Compound & Symmetry & System & Functional & Remark & Result & experimental value \\
\hline
Ag$_2$SiO$_3$ & P2$_1$2$_1$2$_1$ & +0.75% biaxial strain in the (001) plane & DFT-r2SCAN & - & lattice constant a 4.584 Å; unit-cell edge length b 7.036 Å; c 10.02 Å; theoretical density 5.998 g/cm^3; mean distance to the closest neighbouring atom 1.822 Å; shortest Ag nearest-neighbour distance 2.144 Å & Ag2SiO3 (P212121): a = 4.527, b = 7.108, c = 9.959 Å (diffraction, on the paper's own axes); unstrained Ag2SiO3 (orthorhombic, P212121): density = 6070 kg/m³ \\
SnGa$_5$Ba$_5$ & P-6m2 & +2.4% biaxial strain in the (0001) plane & DFT-r2SCAN & - & lattice constant a 6.214 Å; c 10.66 Å; theoretical density 5.376 g/cm^3; mean distance to the closest neighbouring atom 3.136 Å; shortest Ba nearest-neighbour distance 3.499 Å; longest Ba bond length in the first coordination shell 4.369 Å & unstrained SnGa5Ba5 (P-6m2): a = 5.995, c = 10.86 Å (diffraction) \\
WTaS$_2$Te$_2$ & P3m1 & - & r2SCAN+D3(BJ) & - & lattice constant a 3.382 Å; c 26.65 Å; theoretical density 8.608 g/cm^3; mean distance to the closest neighbouring atom 2.579 Å & - \\
cinnabar (HgS) & P3$_2$21 & - & r2SCAN+D3(BJ) & doubtful & lattice constant a 4.184 Å & a = 4.149, c = 9.495 Å (α, cinnabar) \\
PbBeNa$_2$P$_2$ & P3m1 & -3% biaxial strain in the (0001) plane & DFT-HSE06 & - & lattice constant a 3.689 Å; c 10.60 Å; theoretical density 4.310 g/cm^3; mean distance to the closest neighbouring atom 2.555 Å; shortest Pb nearest-neighbour distance 2.586 Å; longest Pb bond length in the first coordination shell 2.586 Å & - \\
CdAg$_4$La$_5$ & P4/mmm & +1% biaxial strain in the (001) plane & DFT-r2SCAN & - & lattice constant a 3.863 Å; c 19.08 Å; theoretical density 7.222 g/cm^3; mean distance to the closest neighbouring atom 3.318 Å; shortest Ag nearest-neighbour distance 3.306 Å; longest Ag bond length in the first coordination shell 3.333 Å & - \\
monoclinic Y2O3 & C2/m & +1.5% biaxial strain in the (010) plane & DFT-r2SCAN & - & lattice constant a 14.16 Å; unit-cell edge length b 3.450 Å; c 8.744 Å; theoretical density 5.351 g/cm^3; mean distance to the closest neighbouring atom 2.245 Å; shortest Y nearest-neighbour distance 2.208 Å & Y2O3 (C2/m): a = 13.892, b = 3.494, c = 8.614 Å (synchrotron powder XRD, on the paper's own axes); unstrained Y2O3 (monoclinic, C2/m): density = 5.43 g/cm³ \\
Co$_8$Ru$_4$W$_2$MoNb & I4mm & at 5 GPa & DFT-r2SCAN & - & lattice constant a 5.184 Å; c 14.50 Å; theoretical density 12.21 g/cm^3; mean distance to the closest neighbouring atom 2.524 Å; shortest Nb nearest-neighbour distance 2.536 Å; longest Nb bond length in the first coordination shell 2.674 Å & - \\
MnSr$_3$N$_3$ & P6$_3$/m & no spin & DFT-r2SCAN & - & lattice constant a 7.698 Å; c 5.227 Å; theoretical density 4.455 g/cm^3; mean distance to the closest neighbouring atom 2.119 Å & MnSr3N3 (P63/m): a = 7.642 Å \\
Ir$_2$TaMg & Fm-3m & - & DFT-r2SCAN & - & lattice constant a 6.285 Å; theoretical density 15.78 g/cm^3; mean distance to the closest neighbouring atom 2.722 Å & - \\
Sc$_3$LaO$_6$ & Imm2 & - & DFT-r2SCAN & - & lattice constant a 5.712 Å; unit-cell edge length b 8.014 Å; c 5.499 Å; theoretical density 4.878 g/cm^3; mean distance to the closest neighbouring atom 2.095 Å; shortest O nearest-neighbour distance 2.076 Å & - \\
Ba$_4$GeTeIBr & P2/m & - & DFT-HSE06 & - & lattice constant a 8.542 Å; unit-cell edge length b 4.938 Å; c 8.657 Å; theoretical density 4.605 g/cm^3; mean distance to the closest neighbouring atom 3.367 Å & - \\
Ga$_6$InP$_7$ & I-4m2 & +1% biaxial strain in the (110) plane & DFT-HSE06 & - & lattice constant a 3.901 Å; c 39.15 Å; theoretical density 4.181 g/cm^3; mean distance to the closest neighbouring atom 2.390 Å; shortest Ga nearest-neighbour distance 2.374 Å; longest Ga bond length in the first coordination shell 2.383 Å & - \\
Ni$_7$CoSi$_2$Ge$_2$ & Pm & at 5 GPa & DFT-r2SCAN & - & lattice constant a 4.987 Å; unit-cell edge length b 3.686 Å; c 7.063 Å; theoretical density 8.585 g/cm^3; mean distance to the closest neighbouring atom 2.306 Å; shortest Ge nearest-neighbour distance 2.317 Å & - \\
Sn$_6$AuCu$_3$ & R-3m & -1% uniaxial strain along [0001] & DFT-r2SCAN & - & lattice constant a 4.416 Å; c 38.07 Å; theoretical density 8.523 g/cm^3; mean distance to the closest neighbouring atom 2.715 Å; shortest Au nearest-neighbour distance 2.629 Å; longest Au bond length in the first coordination shell 2.889 Å & - \\
NiLa$_4$O$_8$ & Cmmm & +0.5% uniaxial strain along [001] & DFT-r2SCAN & - & lattice constant a 5.296 Å; unit-cell edge length b 12.68 Å; c 5.334 Å; theoretical density 6.881 g/cm^3; mean distance to the closest neighbouring atom 2.092 Å; shortest Ni nearest-neighbour distance 1.828 Å & - \\
W$_8$Ta$_2$Hf & C2/m & +1.5% uniaxial strain along [001] & DFT-r2SCAN & - & lattice constant a 16.36 Å; unit-cell edge length b 3.185 Å; c 7.318 Å; theoretical density 18.21 g/cm^3; mean distance to the closest neighbouring atom 2.748 Å; shortest Ta nearest-neighbour distance 2.725 Å & - \\
PbGe$_3$C$_2$ & P3m1 & - & DFT-r2SCAN & - & lattice constant a 3.674 Å; c 9.180 Å; theoretical density 6.951 g/cm^3; mean distance to the closest neighbouring atom 2.062 Å & - \\
InBr & Cmcm & - & DFT-PBEsol & - & lattice constant a 4.468 Å; unit-cell edge length b 11.99 Å; c 4.479 Å; theoretical density 5.389 g/cm^3; mean distance to the closest neighbouring atom 2.981 Å; shortest Br nearest-neighbour distance 2.981 Å & a = 4.46, b = 12.39, c = 4.73 Å (diffraction, on the paper's own axes), density = 4.96 g/cm³ (orthorhombic, 298 K) \\
AlIn2N3 & Cmc21 & - & DFT-PBEsol & - & lattice constant a 10.19 Å; unit-cell edge length b 5.864 Å; c 5.446 Å; theoretical density 6.095 g/cm^3; mean distance to the closest neighbouring atom 1.981 Å & - \\
In$_3$AsS$_3$ & Cm & -2.25% biaxial strain in the (010) plane & DFT-HSE06 & - & lattice constant a 13.50 Å; unit-cell edge length b 4.118 Å; c 6.997 Å; theoretical density 4.470 g/cm^3; mean distance to the closest neighbouring atom 2.458 Å; shortest As nearest-neighbour distance 2.572 Å & - \\
Ga$_3$Ru$_8$V$_4$Si & Pmmm & - & DFT-r2SCAN & - & lattice constant a 5.956 Å; unit-cell edge length b 5.957 Å; c 5.975 Å; theoretical density 9.790 g/cm^3; mean distance to the closest neighbouring atom 2.574 Å; shortest Si nearest-neighbour distance 2.568 Å & - \\
ZrPdF$_6$ & R-3 & at 1.5 GPa & DFT-r2SCAN & - & lattice constant a 5.094 Å; c 14.91 Å; theoretical density 4.633 g/cm^3; mean distance to the closest neighbouring atom 2.034 Å; shortest Zr nearest-neighbour distance 2.018 Å; longest Zr bond length in the first coordination shell 2.018 Å & - \\
antifluorite Rb$_2$O & - & - & DFT-HSE06 & - & lattice constant a 6.774 Å; theoretical density 3.995 g/cm^3; mean distance to the closest neighbouring atom 2.933 Å; shortest Rb nearest-neighbour distance 2.933 Å; longest Rb bond length in the first coordination shell 2.933 Å & a = 6.74 Å (fluorite, X-ray diffraction), density = 4 g/cm³ \\
rhombohedral silver fulminate (AgNCO) & - & - & r2SCAN+D3(BJ) & - & lattice constant a 15.32 Å; c 5.652 Å; theoretical density 3.901 g/cm^3; mean distance to the closest neighbouring atom 1.433 Å & a = 15.427, c = 5.726 Å (trigonal, single crystal, X-ray diffraction), density = 3.796 g/cm³ (trigonal, single crystal, X-ray density, X-ray diffraction) \\
Cu$_{11}$Ir & P-62m & +1.5% biaxial strain in the (11-20) plane & DFT-r2SCAN & - & lattice constant a 4.456 Å; c 8.495 Å; theoretical density 10.29 g/cm^3; mean distance to the closest neighbouring atom 2.529 Å; shortest Ir nearest-neighbour distance 2.537 Å; longest Ir bond length in the first coordination shell 2.618 Å & - \\
Ba2BiTaO6 & C2/m & - & DFT-HSE06 & - & lattice constant a 10.44 Å; unit-cell edge length b 6.038 Å; c 6.094 Å; theoretical density 8.055 g/cm^3; mean distance to the closest neighbouring atom 2.167 Å; lattice angle β of the conventional cell 125.3 degrees & - \\
Re$_2$W$_2$S$_5$Te$_3$ & P3m1 & - & r2SCAN+D3(BJ) & - & lattice constant a 3.235 Å; c 26.43 Å; theoretical density 8.894 g/cm^3; mean distance to the closest neighbouring atom 2.508 Å; shortest Te nearest-neighbour distance 2.698 Å; longest Te bond length in the first coordination shell 2.779 Å & - \\
Pt$_4$Ba$_2$GeSb$_3$ & P-4m2 & +1.6% biaxial strain in the (110) plane & DFT-r2SCAN & - & lattice constant a 4.707 Å; c 10.74 Å; theoretical density 10.43 g/cm^3; mean distance to the closest neighbouring atom 2.855 Å; shortest Pt nearest-neighbour distance 2.654 Å; longest Pt bond length in the first coordination shell 2.790 Å & - \\
InTlHf$_2$Sc$_4$ & P4/mmm & +0.75% biaxial strain in the (001) plane & DFT-r2SCAN & - & lattice constant a 3.332 Å; c 33.15 Å; theoretical density 7.724 g/cm^3; mean distance to the closest neighbouring atom 3.126 Å; shortest Hf nearest-neighbour distance 3.158 Å; longest Hf bond length in the first coordination shell 3.332 Å & - \\
InGaAl5P7 & R3m & +2% biaxial strain in the (0001) plane & DFT-HSE06 & - & lattice constant a 3.990 Å; c 66.50 Å; theoretical density 2.913 g/cm^3; mean distance to the closest neighbouring atom 2.383 Å; shortest P nearest-neighbour distance 2.356 Å; longest P bond length in the first coordination shell 2.554 Å & - \\
C$_{18}$H$_{16}$N$_2$O$_4$ & P-1 & - & HSE06+D3 & - & lattice constant a 5.730 Å; unit-cell edge length b 7.944 Å; c 8.786 Å; theoretical density 1.414 g/cm^3; mean distance to the closest neighbouring atom 1.121 Å & a = 5.741, b = 8.219, c = 8.838 Å (single crystal, 293 K, single-crystal X-ray diffraction, on the paper's own axes) \\